DFT results

crystal & space group & system & method & remark & result & lab value \\
\hline
ordered Si$_{0.5}$Ge$_{0.5}$ & Pm & - & DFT-PBE & - & minimum nearest-neighbour distance for Si 2.384 angstrom & - \\
HfSnO4 & Cmmm & +1% biaxial strain in the (001) plane & DFT (LDA) & - & cell volume per atom 12.2 Å³/atom & - \\
PtCoSi$_{4}$ & R$\bar{3}$m & external pressure of 10 GPa & DFT-PBEsol & - & density of states within about 0.2 eV of the Fermi energy 0.180 states/eV per atom & - \\
LiNbO3-type manganese metastannate & - & - & MACE-MPA-0 (machine-learned potential) & not the ground state & bulk modulus B 170 GPa & MnSnO3 (perovskite, Pnma): bulk modulus 196 GPa (high-pressure phase, extrapolated to zero pressure, diamond-anvil powder XRD) \\
Rb$_{2}$Zn$_{3}$GeAs$_{4}$ & C222 & biaxially strained by -2% in the (001) plane & MS2 & doubtful & density of states within about 0.2 eV of the Fermi energy 0.092 states/eV per atom & - \\
NbMoGe$_{2}$Si$_{2}$ & F222 & - & DFT-PBE & - & computed energy gap 0.00 eV & - \\
Sc$_{2}$InN$_{3}$ & P$\bar{3}$m1 & - & SevenNet-l3i5 (machine-learned potential) & - & bulk modulus B 180 GPa & - \\
copper aluminium ditelluride & R3m & - & DFT-PBEsol & - & density of states within about 0.2 eV of the Fermi energy 0.100 states/eV per atom & - \\
ordered Sc$_{0.25}$In$_{0.75}$N & Pm$\bar{3}$m & ε = +2.4% along [111], all other strain components zero & PET-MAD-S 1.6 (machine-learned potential) & - & lowest zone-centre optic mode frequency (negative when imaginary) 124.5 cm-1 & - \\
moly disulfide & - & two-dimensional crystal, strained +2.4% along both in-plane axes & HSE06@PBE & - & ionisation energy 6.01 eV & - \\
TiWO$_{5}$ & Pmn2$_{1}$ & +2.25% shear, axes [010] and [100] & MACE-MPA-0 (machine-learned potential) & - & E$_{strained}$ − E$_{unstrained}$ 1.336 meV atom⁻¹; shearing stress 1.387 GPa & - \\
TiNiGeSi & Pm & +2% [100] uniaxial strain & TPSS & - & density of states within about 0.2 eV of the Fermi energy 0.572 states/eV per atom & - \\
SnSi$_{6}$C$_{7}$ & R3m & ε = -2.25% along [0001], all other strain components zero & DFT-PBEsol & - & mean nearest-neighbor separation 1.870 angstrom; min. Si–1NN distance 1.817 angstrom; first-shell Si bond distance (max.) 1.913 angstrom & - \\
ordered FeS$_{0.5}$Se$_{0.5}$ & P2$_{1}$/m & - & revPBE & - & net magnetic moment μ 0.00 μB/atom & - \\
ordered Ga$_{0.5}$Al$_{0.5}$N & P3m1 & biaxially strained by +0.5% in the (0001) plane & DFT-PBEsol & - & lowest zone-centre optic mode frequency (negative when imaginary) 182.8 cm-1; ε$_{∞}$ (isotropic average) 5.149; n$_{avg}$ (long-wavelength limit, mean over directions) 2.269; linear birefringence (e-ray index minus o-ray index) 0.033 & Ga0.5Al0.5N (alloy, P63mc): electronic permittivity 4.4 (film, in the basal plane, infrared ellipsometry) \\
K$_{4}$AgAuBiSb & Cm & - & DFT-PBEsol & - & volumetric mass density 4.891 g/cm³; mean nearest-neighbor separation 3.122 angstrom; unit-cell parameter a 8.093 angstrom; b lattice parameter 10.52 angstrom; lattice parameter c 6.317 angstrom; angle between the a and c axes of the conventional cell 90.56 degrees & - \\
Na6O2BrI & P4/mmm & +1% biaxial strain in the (100) plane & DFT-PBE & - & average electron effective mass 0.29 m₀ & - \\
LaYAl$_{2}$O$_{6}$ & R32 & -1.2% [0001] uniaxial strain & DFT-PBEsol & - & unit-cell parameter a 5.334 angstrom; lattice parameter c 12.72 angstrom; volumetric mass density 6.005 g/cm³; mean nearest-neighbor separation 1.984 angstrom; min. La–1NN distance 2.392 angstrom; first-shell La bond distance (max.) 2.392 angstrom & - \\
SnGe3Se4 & C2/m & - & WC & - & cell volume per atom 23.4 Å³/atom & - \\
cubic double perovskite Sr$_{2}$CaWO$_{6}$ & - & external pressure of 6 GPa & vdW-DF-cx & - & computed energy gap 2.79 eV & Sr2CaWO6 (double perovskite, P21/c) at ambient pressure: band gap 3.51 eV (powder, optical gap quoted from earlier work) \\
Ag$_{2}$In & P6$_{3}$/mmc & external pressure of 2.5 GPa & DFT-PBE & - & unit-cell parameter a 4.781 angstrom; lattice parameter c 5.785 angstrom; volumetric mass density 9.588 g/cm³; mean nearest-neighbor separation 2.804 angstrom & - \\
CdI2-type hafnium(IV) selenide & - & - & PBE+D3(BJ) & without LO-TO splitting & highest optical phonon frequency at Γ 219 cm-1 & - \\
W$_{3}$MoSe$_{4}$Te$_{4}$ & P3m1 & - & rev-vdW-DF2 & - & unit-cell parameter a 3.416 angstrom; lattice parameter c 27.18 angstrom; volumetric mass density 8.908 g/cm³; mean nearest-neighbor separation 2.628 angstrom & - \\
yttrium orthotantalate & P2$_{1}$ & - & SevenNet-0+D3(BJ) (machine-learned potential) & - & cell volume per atom 12.0 Å³/atom & YTaO4 (P2/c): volume 12.21 Å³/atom (diffraction) \\
Ta$_{2}$VN$_{3}$ & Immm & - & revPBE & - & net magnetic moment μ 0.22 μB/atom & - \\
ScInSi$_{2}$O$_{7}$ & C2 & biaxially strained by +1% in the (010) plane & DFT-PBEsol & - & cell volume per atom 11.9 Å³/atom & - \\
wurtzite magnesium selenide & P6$_{3}$mc & - & MACE-MPA-0+D3(BJ) (machine-learned potential) & - & shear modulus (VRH average) 16.34 GPa; E$_{VRH}$ 44.25 GPa; elastic tensor component C$_{11}$ 74.49 GPa; elastic tensor component C$_{12}$ 43.72 GPa; elastic tensor component C$_{13}$ 36.19 GPa; elastic tensor component C$_{33}$ 74.94 GPa & - \\
WSeTe & - & sheet & DFT-HSE06 & - & computed minimum direct band gap 1.830 eV & - \\
BaHfNi$_{4}$Al$_{6}$ & P6/mmm & - & DFT (LDA) & - & density of states within about 0.4 eV of the Fermi energy 0.585 states/eV per atom & - \\
GdGa$_{2}$AlO$_{6}$ & Cm & external pressure of 3 GPa & DFT-PBE & - & volumetric mass density 5.630 g/cm³; mean nearest-neighbor separation 1.887 angstrom; average distance from the Gd site to its 6 nearest neighbors 2.305 angstrom & - \\
MgFeB$_{3}$O$_{7}$ & Cmme & - & PBE+U & - & net magnetic moment μ 0.00 μB/atom & - \\
RbZrFeAs$_{2}$ & I$\bar{4}$m2 & AFM, alternating (001) planes & DFT (LDA) & - & computed energy gap 0.00 eV & - \\